Calculated properties

NaCaFeAmO₆ (space group F4̄3m) by r2SCAN+U shifted to the HSE06 gap → refractive index at long wavelengths 2.55, electronic permittivity 6.49, refractive index at 589 nm 2.24, onset of direct absorption at 1 per μm 1.87 eV, calculated onset above band gap 0.24 eV, onset of direct absorption at 10 per μm 1.92 eV
RbBiCr4O14 (space group P21/c) by r2SCAN shifted to the HSE06 gap → refractive index at long wavelengths 2.15, electronic permittivity 4.61, refractive index at 589 nm 2.27, birefringence at long wavelengths 0.039, birefringence at 589 nm 0.035, Abbe number 12
Rb₂AgYCl₆ (rubidium silver yttrium chloride) (space group P2₁/c) by r2SCAN+rVV10 shifted to the HSE06 gap → refractive index at long wavelengths 1.72, electronic permittivity 2.94, refractive index at 589 nm 1.74, birefringence at long wavelengths 0.006, birefringence at 589 nm 0.006, Abbe number 41
Sr2CaWO6 (space group C2/m) by r2SCAN shifted to the HSE06 gap → refractive index at long wavelengths 2.01, electronic permittivity 4.02, refractive index at 589 nm 2.06, birefringence at long wavelengths 0.017, birefringence at 589 nm 0.019, Abbe number 28
C8H16CaO9P2 (space group C2/c) by r2SCAN+rVV10 shifted to the HSE06 gap → refractive index at long wavelengths 1.64, electronic permittivity 2.67, refractive index at 589 nm 1.66, birefringence at long wavelengths 0.170, birefringence at 589 nm 0.192, Abbe number 35
Gd₃ZnAlS₇ (gadolinium zinc aluminum sulfide) (space group P6₃) by r2SCAN shifted to the HSE06 gap → refractive index at long wavelengths 2.47, electronic permittivity 6.11, refractive index at 589 nm 2.60, birefringence at long wavelengths 0.056, birefringence at 589 nm 0.067, Abbe number 16
Sr2TaMoO6 (space group P21/c) by r2SCAN+U shifted to the HSE06 gap → refractive index at long wavelengths 2.25, electronic permittivity 5.07, refractive index at 589 nm 2.40, birefringence at long wavelengths 0.022, birefringence at 589 nm 0.045, onset of direct absorption at 1 per μm 2.94 eV
strontium metaborate (space group P2₁/c) by r2SCAN shifted to the HSE06 gap → refractive index at long wavelengths 1.68, electronic permittivity 2.82, refractive index at 589 nm 1.69, birefringence at long wavelengths 0.015, birefringence at 589 nm 0.016, Abbe number 89; vs experimental value: SrB2O4 (Pbcn): refractive index 1.66 (powder, at 589 nm, greatest principal value, grain immersion)